- L12 Pd₃Sn (Pm3̄m): MACE-MPA-0 (machine-learned potential) lowest optical phonon at the zone centre (negative if imaginary) 103.1 cm⁻¹
- Ga2PAs (Ima2): DFT (PBEsol) energy of formation -0.35 eV per atom
- CdMnSSe (R3m): DFT (PBEsol) lattice constant a 3.777 Å, lattice constant c 18.72 Å, density 5.996 g/cm³, mean distance to the nearest neighbour 2.628 Å, shortest distance from S to its first shell of neighbours 2.565 Å, longest distance from S to its first shell of neighbours 2.719 Å
- wurtzite HgTe (P63mc), on the lattice of CdTe: Stillinger-Weber (force field) elastic constant C44 13.00 GPa, Poisson's ratio (Hill average) 0.343, longitudinal speed of sound in a polycrystal 2.745 km/s, transverse speed of sound in a polycrystal 1.341 km/s, elastic Debye temperature 138.4 K [measured: unstrained HgTe (F-43m): Poisson's ratio 0.344 (isotropic average of measured elastic constants), longitudinal speed of sound 2.76 km/s (298 K), Debye temperature 138 K]
- MnCo (P4/mmm), -1% biaxial strain in the (110) plane: DFT (PBEsol) volume 10.0 Å³ per atom
- CoPt3Cu2 (P3m1), -4.5% biaxial strain in the (11-20) plane, other dimensions held: revPBE net moment 0.37 μB per atom
- cubic lead hafnate, started as Pm-3m: rSCAN theoretical band gap 2.93 eV [measured: PbHfO3 (perovskite, Pbam): band gap 3.4 eV (optical measurement)]
- TiTaSi₄ (F222), +2% biaxial strain in the (010) plane: r2SCAN meta-GGA lattice constant a 4.883 Å, lattice constant b 8.254 Å, lattice constant c 8.760 Å, density 6.418 g/cm³, mean distance to the nearest neighbour 2.574 Å, shortest distance from Si to its first shell of neighbours 2.538 Å